First-principles data

LDA predicts that the (101̄0) 2H-carborundum surface in P6₃mc (film thickness: 5.4 Å, termination: H) has an EA of 1.6 eV. GGA-PBEsol gives Nᵢ⁰ in Al₂NP in R3m (-1.5% biaxial strain in the (0001) plane of the ordered structure, 28-atom supercell) a theoretical E_LUMO − E_HOMO of 0.000 eV. GGA-PBEsol predicts that the (100) rutile vanadium(IV) oxide surface (d_slab = 6.9 Å) has a magnetic moment per atom of 0.3 Bohr magnetons per atom. r²SCAN gives indium aluminum gallium phosphide (In₆AlGaP₈) in Pm a theoretical band gap of 1.2 eV. GGA-PBEsol predicts that Bi_Sb in trisodium antimonide (Na₃Sb) in Cmcm (-1.2% biaxial strain in the (112̄0) plane, 1/8 doping) has a cell parameter a of 5.365 angstrom, a lattice parameter b of 9.077 angstrom, a c-axis length of 9.317 angstrom, an average distance from the dopant site to its 11 nearest neighbors of 3.293 angstrom and a change in average atomic volume of 0.328 %. GGA-PBE predicts that Hᵢ⁰ in rubidium lutetium oxide (RbLuO₂) in R3̄m (28-atom cell, chemical potentials of the pure elements) has an E_form of 2.4 eV. In the lab, CdS (P63mc) shows an electron affinity of 4.8 eV (single crystal, photoemission). HSE06 predicts that the (001) rock-salt cadmium monosulfide surface in Fm3̄m (d_slab = 5.4 Å) has an EA of 3.9 eV. GGA-PBE gives the (010) marcasite-type nickel diantimonide surface (d_slab = 15.9 Å) a surface energy γ of 0.8 J m-2. MS2 gives MoSeTe in Pm (remark: doubtful: it includes the strain energy of another functional's geometry) an enthalpy of formation of -0.4 eV per atom. GGA-PBE gives the (010) face of zirconium platinum silicide (ZrPtSi) in Pnma (d_slab = 3.9 Å) a surface energy γ of 2.1 J m-2. GGA-PBE gives the (112̄0) CsKPtCl₃Br₃ surface in R3m (d_slab = 11.2 Å) a theoretical direct band gap of 1.678 eV. PET-OMat-S+D3(BJ) (machine-learned potential) gives the (100) face of indium gallium phosphide (In₂GaP₃) in I4̄m2 (d_slab = 4.0 Å) a surface energy γ of 0.7 J m-2. HSE06@PBE gives InGaSSe in R3m a theoretical direct band gap of 1.332 eV. GGA-PBEsol gives the (001) face of anhydrite (anhydrous calcium sulfate) (d_slab = 10.5 Å) a surface energy γ of 0.4 J m-2. PET-OMat-S (machine-learned potential) predicts that the (001) rock-salt magnesium monosulfide surface (d_slab = 15.5 Å) has a surface energy γ of 0.4 J m-2. GGA-PBEsol gives the (112̄0) AlB2-type ThAl₂ surface (d_slab = 6.6 Å) a density of states within about 0.2 eV of the Fermi energy of 0.962 states/eV per atom. MACE-MPA-0 (machine-learned potential) gives a neutral Sn-on-Hf antisite in Zn2HfSnO6 in R3 (40-atom cell, from the pure elements) an E_form of 5.7 eV. GGA-PBE gives Si₆ON₇ in P1 (pair in the middle configuration) a theoretical widest gap in the density of states around E_F of 1.631 eV and a theoretical E_LUMO − E_HOMO of 1.631 eV. PBE+D3(BJ) predicts that BiSbSe₂I₂ in Pmc2₁ (remark: doubtful) has a hole conductivity effective mass (directional harmonic mean) of 0.620 m_0. LDA predicts that the (100) face of tin lead germanide (SnPb₂Ge₃) in I4̄m2 (d_slab = 4.5 Å) has an EA of 4.2 eV. revPBE predicts that Pd6SiGe2 in P-6 (remark: doubtful: it includes the strain energy of another functional's geometry) has a formation energy referenced to the P6̄2m phases of Pd₂Ge and Pd₂Si of 5.366 meV/atom. GGA-PBEsol gives the (010) face of titanium iridium silicide (TiIrSi₂) in P2₁/m (d_slab = 4.0 Å) an avg. NN distance r_NN of 2.484 angstrom, a film thickness (nucleus to nucleus) of 2.611 angstrom and a minimum nearest-neighbour distance of 2.434 angstrom. Experiment gives HZn2PO5 (P-1) a volume of 10.82 Å³/atom (diffraction). GGA-PBE gives tarbuttite (HZn₂PO₅) an atomic volume of 11 Å³/atom. WC gives V_N⁰ (site 1 of 2) in β-trisilicon tetranitride in P6₃/m (28-site supercell) (remark: doubtful) a total magnetic moment per cell of 1 μB.